At the r2SCAN level, the (0001) surface of hexagonal Mn5Si3 (space group P63/mcm) shows a workfunction of 3.5 eV.
According to r2SCAN, La2Te (space group R-3m) has an E_f of -1.1 eV per atom.
According to HSE06, chalcopyrite SnBeAs2 has a calculated band gap of 1.3 eV.
At the r2SCAN level, Sc6Sb5S (space group C2/m) shows an E_f of -1.3 eV per atom.
At the r2SCAN level, Ga9Pd2Dy3 (space group Immm) shows an E_f of -0.7 eV per atom.
According to r2SCAN, minrecordite (CaZnC2O6) has a κph,a (300 K, r2SCAN BTE) of 4.51 W/m·K, a κph(300 K) parallel to b from the Peierls–Boltzmann equation at the r²SCAN level of 4.51 W/m·K, a c-axis phonon thermal conductivity κph at T = 300 K (Boltzmann transport equation, r²SCAN meta-GGA) of 3.87 W/m·K, a MFP below which phonons contribute 50% of κ_lat at 300 K (r²SCAN, BTE) of 14.3 nm, a directionally averaged lattice thermal conductivity κl at 300 K for a monoisotopic composition (Peierls–Boltzmann equation, r2SCAN) of 4.32 W/m·K and a τ_4ph⁻¹/τ_tot⁻¹ for heat-carrying modes (r2SCAN-BTE, T = 300 K) of 11.5 %.
According to Boltzmann equation in r²SCAN, lanthanum oxytelluride (La2O2Te) (space group I4/mmm) has a r2SCAN BTE coherent share of κ_lat at 300 K of 1.47 %, a max-to-min anisotropy ratio of the phonon thermal conductivity at 300 K from r²SCAN BTE calculations of 2.42, a lowest directional κL at 300 K (r2SCAN) of 3.96 W/m·K, a ⟨Γ/ω⟩ (phonon BTE, r2SCAN, 300 K) of 1.63 % and a BTE-calculated mean phonon thermal conductivity κph at 300 K using the r²SCAN functional of 7.72 W/m·K.
According to Boltzmann equation in r²SCAN, with Mg's mass set to 112.4, ordered Mg0.125Cd0.875O (space group P3m1) (temperature: 300, mass of: Mg, mass: 112.4) has a Γ_4ph/Γ_total of heat-carrying phonons at 300 K (r2SCAN, BTE, mass of one element changed) of 15.8 %, a phonon mean free path at 50% cumulative lattice thermal conductivity at 300 K (BTE, r2SCAN, one element's mass changed) of 22.7 nm, an a-axis lattice thermal conductivity κ_lat at 300 K with mass substitution on one element (r2SCAN, phonon BTE) of 7.08 W/m·K, a b-axis lattice thermal conductivity at 300 K (BTE, r2SCAN) with the atomic mass of one element changed of 7.08 W/m·K and a κph ∥ c (300 K, phonon BTE, DFT-r2SCAN, modified mass for one element) of 9.68 W/m·K.
At the r2SCAN level, NpBi6O12 (space group R-3) shows an E_f of -1.7 eV per atom.
According to r²SCAN, from the optical spectrum, NbTa5C6 (space group C2/m) has a free-carrier plasma frequency ωp of 7.26 eV.
At the r2SCAN level, RhV(201) surface (space group Cmmm) shows a workfunction of 4.4 eV.
At the r²SCAN+rVV10 level, FeTiSb (space group F-43m) shows a ρ_calc of 7.03 g cm⁻³, a decomposition energy ΔEd (compound minus competing phases) of 24 meV/atom, an E_coh of 4.57 eV per atom and a density of states at the Fermi level of 0.40 per eV per atom.
According to PBEsol, Mn8Ge (space group I4/mmm) has a G of 103 GPa and an elastic modulus (E) of 261 GPa.
According to r²SCAN+rVV10, paralaurionite (lead hydroxychloride) has a maximum phonon frequency ω_max at the Gamma point (no NAC) of 3721 cm-1, a dominant Raman peak position (120–400 cm⁻¹ window) of 138 cm-1, a Raman scattering efficiency of the strongest peak in the 120–400 cm⁻¹ range of 296.4 10⁻⁹ per cm and steradian, an area of the most intense Raman band in the 120–400 cm⁻¹ range as a percentage of the full-spectrum area of 21 % and a total Raman efficiency S_tot in the 120–400 cm⁻¹ window without LO lines of 455.6 10⁻⁹ per cm and steradian. In experiments on Pb(OH)Cl (Pnma), the highest zone-centre phonon is 3506 cm⁻¹ (Raman microscopy).
At the r2SCAN level, KAlTe2 (space group I4/mcm) shows a ρ_calc of 4.07 g cm⁻³, a decomposition energy ΔEd (compound minus competing phases) of -68 meV/atom and an E_coh of 3.21 eV per atom.
At the r2SCAN level, OsFeSi2 (space group P21) shows a ρ_calc of 10.11 g cm⁻³, a decomposition energy ΔEd (compound minus competing phases) of 56 meV/atom, an E_coh of 5.85 eV per atom and a density of states at the Fermi level of 0.28 per eV per atom.